In2Al2SbAs3 (P-4m2)
functional: HSE
mean atomic volume: 27.0 A^3/atom

ScIr₂Ga₂ (I4/mmm)
functional: MACE-MPA-0 (machine-learned potential)
mean atomic volume: 17.3 A^3/atom

TiIrPt₂ (P4/mmm)
functional: SOGGA
mean atomic volume: 14.4 A^3/atom

MgCd₇SSe₇ (P3m1), (0001) biaxial strain, ε = -0.5%
functional: HSE
mean atomic volume: 28.1 A^3/atom

Rh₃Ir (Pm3̄m)
functional: HISS
mean atomic volume: 13.5 A^3/atom

In₇P₂As₂Sb₃ (R3m), +2.4% uniaxial deformation along [0001]
functional: GGA-PBEsol
mean atomic volume: 30.4 A^3/atom

CaRu2GeAs (I4mm), +0.5% biaxial strain in the (100) plane
functional: optB88-vdW
mean atomic volume: 18.7 A^3/atom

Ta₂RuAlN₂ (P4/nmm)
functional: r²SCAN
mean atomic volume: 12.6 A^3/atom

cubic perovskite SrSiO₃
functional: SG4
mean atomic volume: 9.8 A^3/atom
measured: SrSiO3 (C2/c): volume 14.87 Å³/atom (293 K, diffraction)

Sc₄CO (P2/m)
functional: GGA-PBEsol
mean atomic volume: 16.2 A^3/atom

Ca2Cd3Se4Te (Cm), +0.75% uniaxial strain along [100]
functional: HSE
mean atomic volume: 25.6 A^3/atom

Pd2Cu3 (C2/m)
functional: SG4
mean atomic volume: 12.8 A^3/atom

Ba₂Cd₂Cu₄ZnHg (C222)
functional: PET-MAD-S 1.6 (machine-learned potential)
mean atomic volume: 22.2 A^3/atom

LaCdAsO (P4/nmm)
functional: LDA
mean atomic volume: 19.6 A^3/atom

CoRhAg₂Te₈ (C2/m)
functional: AM05
mean atomic volume: 24.9 A^3/atom

MgTi₂Ir (Fm3̄m)
functional: r²SCAN+SOC
mean atomic volume: 15.9 A^3/atom

Lu₂SbTe (R3m)
functional: r²SCAN
mean atomic volume: 28.1 A^3/atom

V₃W₅ (Im3̄m)
functional: N12
mean atomic volume: 14.7 A^3/atom

PbSb2O6-type MnSb₂O₆
functional: LDA
mean atomic volume: 11.7 A^3/atom
measured: volume 12.16 Å³/atom (298 K, diffraction)

MgGa2 (Fd-3m)
functional: MS-B86bl
mean atomic volume: 19.3 A^3/atom
measured: MgGa2 (P63/mmc): volume 19.01 Å³/atom (diffraction)

Zn2GeSiSb3As (P1)
functional: GGA-PBEsol
mean atomic volume: 26.0 A^3/atom

Ti₂CuAl (Amm2)
functional: GGA-PBEsol
mean atomic volume: 15.2 A^3/atom

KCu₂SbSe₄ (I4̄2m)
functional: HISS
remark: doubtful: it relaxed to a cell whose proportions differ from the given one's by over 8%
mean atomic volume: 26.4 A^3/atom

NbPtS₃Se (P3m1)
functional: r²SCAN+rVV10
mean atomic volume: 20.0 A^3/atom